Computed values

At the r²SCAN level, BCCuF4O (No. 160) shows a G of 4 GPa and a modulus of elasticity in tension of 11 GPa.

According to r²SCAN, a (10-10)-oriented surface of LuP2Ta (No. 194) has a surface energy σ of 1.4 J m-2.

At the strained cells' stresses (r²SCAN) level, ThIrSb (F-43m) (temperature: 900, bands: hse06, carriers: holes, doping: 19) shows a longitudinal elastic constant supplied to AMSET of 186 GPa.

According to HSE, ScGa3HO5 (C2/m) has a formation energy per atom of -2.0 eV/atom.

According to r²SCAN, CeO8Pd6 (No. 65) (remark: the magnetic order is undecided) has a magnetic moment of 0.0 Bohr magnetons per atom.

According to r²SCANh, Ni3TeO6 (R3) has a V/N of 10 Å3/atom. As measured, it has a volume of 10.34 Å³/atom (diffraction).

At the r²SCAN level, a (10-17)-oriented surface of AgO2Sc (No. 166) (remark: perhaps lowered by a distortion) shows a surface energy σ of 1.0 J m-2.

At the GGA-PBEsol level, HMo3V2 (No. 119) shows a calculated density of 8.74 g/cm3 and a density of states at the Fermi energy of 0.42 per eV per atom.

At the HSE level, As3GaIn2Mg3Se3 (No. 25) shows a V/N of 27 Å3/atom.

At the r²SCAN+rVV10 level, TlCuSe4 (P21/c) shows a formation energy per atom of -0.2 eV/atom.

According to derived from displacements and Berry phases for the dielectric response (r²SCAN+U), NiO6V2 (No. 12) has a lowest polar phonon frequency of 137 cm^-1.

According to r²SCAN's bands fitted to HSE06's (with spin-orbit coupling), Bi4Pb6Se2SnTe11 (No. 2) (temperature: 600, bands: hse06, doping: 19) has an Eg used (HSE06+SOC, < 0 for band overlap) of 0.40 eV.

According to HSE, Li2MgS2 (P-3m1) has a V/N of 16 Å3/atom.

According to r²SCAN+rVV10, C3CsN3Ru (No. 160) has a G of 29 GPa and a modulus of elasticity in tension of 78 GPa.

At the r²SCAN+rVV10 level, As2CdMgZn (No. 11) shows a r2SCAN-BTE κl ∥ a at 300 K of 1.02 W m-1 K-1, a b-axis lattice thermal conductivity at 300 K from the Boltzmann transport equation with r2SCAN of 1.53 W m-1 K-1, a κL along c at 300 K (r2SCAN-BTE) of 0.95 W m-1 K-1, a MFP below which phonons contribute 50% of κ_lat at 300 K (r²SCAN, BTE) of 10.8 nm, an average lattice thermal conductivity κL at 300 K without isotope scattering (Boltzmann transport equation, r2SCAN) of 1.17 W m-1 K-1 and a proportion of heat-carrying phonon scattering due to four-phonon interactions in an r2SCAN BTE calculation at 300 K of 13.9 %.

According to Boltzmann transport at a constant relaxation time (r²SCAN's bands fitted to HSE06's, with spin-orbit coupling), β-Li3N (temperature: 600, bands: hse06, doping: 21) has a maximum p-type power factor at 600 K (τ = 10 fs) of 35.3 μW/(cm K²), a p-type PF_max (best axis, 600 K, τ = 10 fs) of 44.5 μW/(cm K²) and a p-type power factor anisotropy at 600 K (best-axis peak over worst-axis value at the same doping) of 2.7.

According to r²SCANh, BaNbO6Ta (No. 147) has a static dielectric constant of 16.

According to HSE, MgS2Sb2Se2 (No. 186) has a calculated minimum direct band gap of 0.89 eV and a calculated band gap with SOC of 0.78 eV.

According to a fit to the RPA's screening (on r²SCAN's bands), Cd2GeSeTe2 (No. 160) has an inverse range of the dielectric screening of 1.15 Å⁻¹.

According to r²SCAN, YBi7Au4O18 (P1) has a magnetic moment of 0.0 Bohr magnetons per atom.

According to r²SCAN, AlAsO4 (No. 63) has a B0 of 119 GPa. Experiment gives AlAsO4 (low-quartz type, P3121) a bulk modulus of 36 GPa (single crystal, single-crystal X-ray diffraction in diamond-anvil cell).

At the r²SCAN level, MgGe(BO3)2 (R-3) (temperature: 300) shows a lattice thermal conductivity along the most conductive direction at 300 K (BTE, r2SCAN) of 21.78 W m-1 K-1, an average lattice thermal conductivity κL at 300 K without isotope scattering (Boltzmann transport equation, r2SCAN) of 19.73 W m-1 K-1, a proportion of heat-carrying phonon scattering due to four-phonon interactions in an r2SCAN BTE calculation at 300 K of 3.0 %, a MFP below which phonons contribute 50% of κ_lat at 300 K (r²SCAN, BTE) of 40.3 nm, a r2SCAN-BTE κl ∥ a at 300 K of 21.78 W m-1 K-1 and a b-axis lattice thermal conductivity at 300 K from the Boltzmann transport equation with r2SCAN of 21.78 W m-1 K-1.

At the r²SCAN level, LiCa2C12As (P-3m1) shows a formation energy per atom of -0.3 eV/atom.

At the r²SCAN level, HfO4Pt (No. 10) shows a V/N of 12 Å3/atom.